Computed values

compound	symmetry	case	measured	theory	remark	result
KIrS2	P-3m1, #164	-	-	GGA-PBEsol	-	total (electronic + ionic) dielectric constant 10.7
BeTl2TiTe4	Fmm2	-	-	r²SCAN	-	m_h* (harmonic average over directions) 0.579 m0
Ni3Si	Fm-3m	on the lattice of Mn3Si	-	HSE06	-	magnetic moment 0.01 μ_B/atom
Rb4PtAs2	R-3m, #166	at 4.5 GPa	-	GGA-PBEsol	-	near-Fermi-level density of states (DOS, window half-width ≈ 0.2 eV) 0.838 states/eV per atom
ZrRuCoGa	F-43m, #216	-	-	r²SCAN	-	near-Fermi-level density of states (DOS, window half-width ≈ 0.2 eV) 0.103 states/eV per atom; G_VRH 96.65 GPa; VRH Young's modulus 249.2 GPa; elastic modulus C11 323.9 GPa; elastic modulus C12 133.3 GPa; elastic modulus C44 97.59 GPa
Rb3TaTe4	I-43m, #217	-	-	MACE-MPA-0 (machine-learned potential)	-	enthalpy of formation -0.81 eV per atom
CsMg2Be2As3	Pmmm, #47	-	-	SevenNet-l3i5 (machine-learned potential)	without LO-TO splitting	highest optical phonon frequency at Γ 356 cm^-1
UIrSb	F-43m, #216	-	-	r²SCAN	-	near-Fermi-level density of states (DOS, window half-width ≈ 0.2 eV) 2.182 states/eV per atom; average Fermi velocity 0.607 10⁵ m/s; spin polarization near E_F 99.86 %; G_VRH 41.14 GPa; VRH Young's modulus 111.8 GPa; elastic modulus C11 207.6 GPa
Ta7Ru	I4/mmm, #139	-	-	r²SCAN-L	-	cell volume per atom 17.5 Å^3/atom
In3P2Sb	I4/mmm, #139	at 1 GPa	-	GGA-PBEsol	-	cell volume per atom 22.5 Å^3/atom
B-Ta2O5	-	(100) biaxial strain, ε_∥ = +2%, ε_⊥ = 0	unstrained Ta2O5 (Amm2): band gap = 4.0 eV (powder, diffuse reflectance)	HSE06	-	calculated VBM–CBM gap 4.54 eV
InAl4P4Sb	R3m, #160	(0001) in-plane biaxial strain of +2%	-	r²SCAN	-	effective mass of electrons 0.37 m0
Mn3Fe4Co	P2/m, #10	at 20 GPa	-	GGA-PBEsol	-	lattice constant a 2.331 Å; lattice constant b 3.854 Å; unit cell dimension c 8.887 Å; density ρ 9.324 g cm⁻³; average nearest-neighbor distance ⟨d_NN⟩ 2.321 Å; shortest Co–X distance (X in the first shell) 2.331 Å
Ru2Ir9Co	P4/mmm, #123	(100) biaxial strain, ε_∥ = +1%, ε_⊥ = 0	-	SevenNet-l3i5 (machine-learned potential)	-	elastic strain energy 6.041 meV per atom; mean biaxial stress (tension positive) 6.607 GPa
MnGa2S2Se2	P1	-	-	HSE06	-	bulk modulus K 39 GPa
ZrBi	P213, #198	-	-	r²SCAN	-	Hill-averaged Poisson ratio 0.288; aggregate compressional wave velocity V_P 3.984 km/s; transverse elastic wave velocity in the polycrystal 2.172 km/s; θ_D from the mean sound velocity 248.2 K
Na2LiPSe4	I-4, #82	-	-	mBJ	-	m_h* (harmonic average over directions) 1.196 m0; median ħω of optical transitions 7.166 eV
LaMnPtGe2	I-4m2	-	-	mBEEF	-	magnetic moment 0.00 μ_B/atom
Ta2MnCuPt12	I4/mmm	+0.5% biaxial strain in the (001) plane	-	PET-OMat-S (machine-learned potential)	-	cell volume per atom 15.5 Å^3/atom
MgLi2SnS4	P-42m	-	-	r²SCAN	doubtful	m_h* (harmonic average over directions) 0.794 m0
Au2CuSn4	R-3m, #166	-	-	r²SCAN+SOC	-	near-Fermi-level density of states (DOS, window half-width ≈ 0.2 eV) 0.373 states/eV per atom
Ga4NP3	P3m1, #156	-	-	r²SCAN	-	enthalpy of formation -0.36 eV per atom
VNiAs	Pnma, #62	-	-	LDA	doubtful: it includes the strain energy of another functional's geometry	enthalpy of formation -0.47 eV per atom
LaY2Co4Pb2	C2/m	-	-	TASK	-	spin polarization near E_F -68.19 %; highest spin magnetic moment among all atomic sites 1.701 μB